CoSi2 [I4/mcm], at 6 GPa by LDA (remark: without LO-TO splitting) → maximum zone-center phonon frequency (no LO-TO splitting) 465 1/cm
Nb5Pb3 [Cmmm] by HISS (remark: without LO-TO splitting) → maximum zone-center phonon frequency (no LO-TO splitting) 238 1/cm
HfTiGe2 [R-3m] by PBEsol (remark: without LO-TO splitting) → maximum zone-center phonon frequency (no LO-TO splitting) 287 1/cm
Sr3AsClBr2 [P4/mmm] by HSEsol (remark: without LO-TO splitting) → maximum zone-center phonon frequency (no LO-TO splitting) 171 1/cm
NbW3Ti2C3 [P3m1] by PET-MAD-S 1.6 (machine-learned potential) (remark: without LO-TO splitting) → maximum zone-center phonon frequency (no LO-TO splitting) 659 1/cm
CsK2P [Fm-3m], on the lattice of RbK2P by r²SCAN (remark: without LO-TO splitting) → maximum zone-center phonon frequency (no LO-TO splitting) 141 1/cm
YVO4 [I41/amd], +3% shear strain between [001] and [100] by PBEsol (remark: without LO-TO splitting) → maximum zone-center phonon frequency (no LO-TO splitting) 902 1/cm [measured: unstrained YVO4 (I41/amd): highest zone-centre phonon = 891 cm⁻¹ (powder, FT-Raman)]
YScAsTe [R3m] by PET-OMat-S (machine-learned potential) (remark: without LO-TO splitting) → maximum zone-center phonon frequency (no LO-TO splitting) 231 1/cm
CaRhSn5 [P4/mmm] by PBEsol (remark: without LO-TO splitting) → maximum zone-center phonon frequency (no LO-TO splitting) 181 1/cm
PbCd3S4 [Cm], biaxial ε_∥ = +1%, (100) plane by r²SCAN (remark: without LO-TO splitting) → maximum zone-center phonon frequency (no LO-TO splitting) 303 1/cm
TiPtPd2 [P4/mmm] by HSEsol+SOC (remark: without LO-TO splitting) → maximum zone-center phonon frequency (no LO-TO splitting) 226 1/cm
SrO [P63/mmc], constrained to the BaO lattice by vdW-DF2 (remark: without LO-TO splitting) → maximum zone-center phonon frequency (no LO-TO splitting) 261 1/cm [measured: unstrained SrO (Fm-3m): highest zone-centre phonon = 227 cm⁻¹ (infrared dielectric response)]
Sr2In2O5 [I-42m], constrained to the Ba2In2O5 lattice by PBEsol (remark: without LO-TO splitting) → maximum zone-center phonon frequency (no LO-TO splitting) 637 1/cm
Li2AgAsS4 [I-42m] by r2SCAN+D4 (remark: without LO-TO splitting) → maximum zone-center phonon frequency (no LO-TO splitting) 413 1/cm
Ti2CuGe [P4/mmm] by HSE12s (remark: without LO-TO splitting) → maximum zone-center phonon frequency (no LO-TO splitting) 335 1/cm
FrBiF6 [R-3] by PBEsol (remark: without LO-TO splitting) → maximum zone-center phonon frequency (no LO-TO splitting) 531 1/cm
ScTiN [P-6m2] by HSE12s (remark: without LO-TO splitting) → maximum zone-center phonon frequency (no LO-TO splitting) 628 1/cm
GaN [R3m], biaxial ε_∥ = -0.8%, (0001) plane by r²SCAN (remark: without LO-TO splitting) → maximum zone-center phonon frequency (no LO-TO splitting) 731 1/cm [measured: unstrained GaN (F-43m): highest zone-centre phonon = 552 cm⁻¹]
In3AsS3 [Cm], under uniaxial strain of +4.5% in the [001] direction, other dimensions fixed by MACE-MPA-0+D3(BJ) (machine-learned potential) (remark: without LO-TO splitting) → maximum zone-center phonon frequency (no LO-TO splitting) 325 1/cm
AlAs [Pa-3] by r²SCAN (remark: without LO-TO splitting) → maximum zone-center phonon frequency (no LO-TO splitting) 364 1/cm [measured: AlAs (zinc blende, F-43m): highest zone-centre phonon = 363 cm⁻¹ (Raman)]
Cu2NiSiO4 [P2/m], -0.8% uniaxial strain along [001] by PBEsol (remark: without LO-TO splitting) → maximum zone-center phonon frequency (no LO-TO splitting) 779 1/cm
ZrNbSi2As2 [P4mm] by PET-OMat-S (machine-learned potential) (remark: without LO-TO splitting) → maximum zone-center phonon frequency (no LO-TO splitting) 343 1/cm
CrP2 [P63/mmc] by SOGGA11 (remark: without LO-TO splitting) → maximum zone-center phonon frequency (no LO-TO splitting) 568 1/cm
AlBNSb [Pmm2] by LDA (remark: without LO-TO splitting) → maximum zone-center phonon frequency (no LO-TO splitting) 893 1/cm
AlRuGa [Pmmm] by PBEsol (remark: without LO-TO splitting) → maximum zone-center phonon frequency (no LO-TO splitting) 380 1/cm
Ti2VCN2 [Imm2] by PBEsol (remark: without LO-TO splitting) → maximum zone-center phonon frequency (no LO-TO splitting) 689 1/cm
BaTiO3 [R-3], constrained to the BaZrO3 lattice by r2SCAN+D3(BJ)-ATM (remark: without LO-TO splitting) → maximum zone-center phonon frequency (no LO-TO splitting) 664 1/cm [measured: unstrained BaTiO3 (P4mm): highest zone-centre phonon = 519 cm⁻¹ (polycrystal, Raman)]
TlSe-type KInS2 [I4/mcm] by PBEsol (remark: without LO-TO splitting) → maximum zone-center phonon frequency (no LO-TO splitting) 334 1/cm
SnPbGe3Si3 [Pm], +1.6% biaxial strain in the (001) plane, other dimensions held by SevenNet-0 (machine-learned potential) (remark: without LO-TO splitting) → maximum zone-center phonon frequency (no LO-TO splitting) 326 1/cm
GaAlN2 [R3m] by PBEsol (remark: without LO-TO splitting) → maximum zone-center phonon frequency (no LO-TO splitting) 707 1/cm
CsRb2BiF6 [R3], +1% biaxial strain in the (0001) plane by r²SCAN (remark: without LO-TO splitting) → maximum zone-center phonon frequency (no LO-TO splitting) 425 1/cm
Ba4CaSe5 [R-3m], on the lattice of Ba4CaTe5 by PBEsol (remark: without LO-TO splitting) → maximum zone-center phonon frequency (no LO-TO splitting) 176 1/cm